Simulation summary

Sn2O3 (space group #14)
functional: HSEsol
computed band-gap energy: 2.5 eV

Sr2AlNbO6 (space group #225)
functional: r2SCANh
computed band-gap energy: 4.4 eV

Sr3Rh(CN)3 (space group #176)
functional: DFT-HSE06
computed band-gap energy: 1.4 eV

TaIr4Al3 (space group #123)
functional: DFT-r2SCAN
computed band-gap energy: 0.0 eV

AgVOF4 (space group P21/c)
functional: DFT-HSE06
computed band-gap energy: 3.3 eV

AlSiCN (space group #31)
functional: DFT-HSE06
computed band-gap energy: 4.0 eV

wurtz-stannite Cu2HgSiSe4
functional: DFT-HSE06
computed band-gap energy: 1.1 eV

BaCu2SiS4 (space group #23)
functional: DFT-HSE06
computed band-gap energy: 2.1 eV

AuTa3O8 (space group Ibam)
functional: DFT-r2SCAN
computed band-gap energy: 1.4 eV

K2Zn3SiAs4 (space group C222)
functional: DD-RSH-CAM with spin-orbit coupling
computed band-gap energy: 1.2 eV

Cd(SH)Br (space group P63mc)
functional: an optimally tuned hybrid with spin-orbit coupling
computed band-gap energy: 4.7 eV

stannite Cu2HgGeS4 (space group #121)
functional: DFT-r2SCAN
computed band-gap energy: 0.3 eV
experiment: Cu2HgGeS4 (high-temperature orthorhombic, Pmn21): band gap = 1.6 eV

rock-salt MgS (space group #225)
functional: GW (G0W0 from r2SCAN)
computed band-gap energy: 4.8 eV

α-GeSe (space group #62)
functional: DD-r2SCANH with spin-orbit coupling
computed band-gap energy: 1.4 eV
experiment: band gap = 1.0 eV (single crystal, optical absorption)

TiVPbC (space group #164)
functional: DFT-PBEsol
computed band-gap energy: 0.0 eV

CaGa9ZrO15(BO3) (space group P63/m)
functional: DFT-r2SCAN
computed band-gap energy: 4.3 eV

Na3SbO4 (space group #13)
functional: DFT-r2SCAN
computed band-gap energy: 3.1 eV

defect chalcopyrite HgGa2S4 (space group I-4)
functional: TASK
computed band-gap energy: 2.7 eV
experiment: band gap = 2.84 eV (single crystal, photoelectric measurements)

β-TeO3
functional: DFT-HSE06
computed band-gap energy: 3.1 eV
experiment: optical gap = 3.1 eV (at an unstated temperature, by diffuse reflectance)

Cu2MgSiTe4 (space group I-4)
functional: DFT-HSE06
computed band-gap energy: 1.5 eV

LiSm2GaO (space group #123)
functional: DFT-HSE06
remark: 4f levels left out
computed band-gap energy: 0.0 eV

α-SrAl2O4
functional: DFT-HSE06
computed band-gap energy: 6.0 eV
experiment: band gap = 6.5 eV

YMoN3 (space group #15)
functional: DD-r2SCANH with spin-orbit coupling
computed band-gap energy: 3.2 eV

Mg2CdS3 (space group P-3m1)
functional: r2SCANh
computed band-gap energy: 2.9 eV